Calculated properties

[HSE06] Br6 Cs1 P1 Sn1 (space group #149): theoretical smallest direct gap = 3.046 eV
[HSE06] Cd1 Hg4 Mg1 Se2 Te4 (space group #5): theoretical smallest direct gap = 2.089 eV, reciprocal of the direction-averaged inverse hole effective mass = 1.195 m_0
[GW (G0W0 from r2SCAN)] CaLaAgS2Se (space group Cmcm): theoretical smallest direct gap = 2.860 eV
[GW (G0W0 from r2SCAN)] C10H5Cl2NO2 (space group #2): theoretical smallest direct gap = 5.191 eV
[TPSS] MoSiGe (space group P3212), -1.5% biaxial strain in the (11-20) plane (remark: doubtful: the gap is so narrow that the bands may be crossed or inverted): theoretical smallest direct gap = 0.396 eV
[GLLB-SC] Ba2 Mg1 S3 (space group #164): theoretical smallest direct gap = 4.437 eV
[PBEsol] Cu4In2Al2S6TeSe (space group P1), at 1 GPa: theoretical smallest direct gap = 0.608 eV
[HISS] C10H8Cl2F2N2Pt (space group #2), pressurized to 1 GPa: theoretical smallest direct gap = 4.276 eV
[HSE06] Cs2PbF2I4 (space group I4/mmm): theoretical smallest direct gap = 1.305 eV
[PBE0] La1 N2 O1 Ta1 (space group #69), -0.75% (001) biaxial strain: theoretical smallest direct gap = 2.344 eV [measured: unstrained La1 N2 O1 Ta1 (alloy, Imma): band gap = 2.0 eV (optical measurement)]
[HSE06+D3] C7H5P (space group #7), pressurized to 1.5 GPa: theoretical smallest direct gap = 3.880 eV
[M06-2X] Tl2NbO3F (space group I4mm), -1.5% uniaxial strain along [100]: theoretical smallest direct gap = 6.433 eV